Calculated properties

Compound; Symmetry; Case; experiment; Functional; Remark; Electron affinity [eV]
SrCdSnH2; P3m1; (11-20) surface, 11.9 Å film; -; GGA-PBEsol; -; 3.95
orthorhombic germanium selenide; -; atomically thin sheet, 4-layer-thick film; GeSe (Pnma): electron affinity = 4.27 eV (ionisation energy less the band gap); WC; -; 3.76
rutile SnO2; P42/mnm; (100) surface, 7.2 Å film; SnO2 (P42/mnm): electron affinity = 4.5 eV; HSE06@PBE; -; 6.21
WSTe; P63mc; sheet, 2 layers; -; HSEsol; doubtful; 3.01
NaAgBi₂Cl₈; -; atomically thin sheet; -; PBEsol+D3(BJ); -; 4.65
InGa2P2As; -; (100) film, about 8 Å thick (on the ordered crystal's own axes), with N for the outermost As; -; LDA; -; 4.42
Hf2ZrS4Se2; C2/m; sheet, 2 layers; -; PBE+D3(BJ); -; 5.20
(100) Al₅P₂As₃ surface; I4̄m2, No. 119; t_film = 5.9 Å; -; LDA; -; 5.36
(112̄0) InGaAlAs₃ surface; P3m1, No. 156; t_film = 8.2 Å; -; HSE; -; 3.78
Sr₂PdO₃; -; (001)-oriented film, thickness ~13 Å, Ba replacing the outermost Sr atoms; -; rev-vdW-DF2; -; 2.24
(0001) hexagonal germania surface; -; t_film = 9.6 Å; -; LDA; -; 5.03
(010) InGa₂As₃ surface; Imm2, No. 44; t_film = 18.7 Å; -; r²SCAN; -; 4.35
(110) chalcopyrite AGSe surface; -; t_film = 8.4 Å; -; vdW-DF-C09; -; 4.38
(001) Hf₂N₂O surface; C2/c, No. 15; t_film = 9.6 Å; -; PBE0@PBE; -; 1.34
CsI (cesium iodide); -; (110)-oriented film, thickness ~11 Å, Rb replacing the outermost Cs atoms; -; HSEsol; -; 1.78
KBiS2; R-3m; (10-10) surface, 4.8 Å film; -; GGA-PBE; -; 3.56